DFT results

HfPd in Pm-3m / MACE-MPA-0 (machine-learned potential) / heat of formation -0.63 eV/atom; vs experiment: HfPd (Cmcm): formation enthalpy -134.8 kJ/mol (high-temperature mixing calorimetry at 1400 K)
SnPbSi in Cm / PET-OMat-S (machine-learned potential) / heat of formation 0.25 eV/atom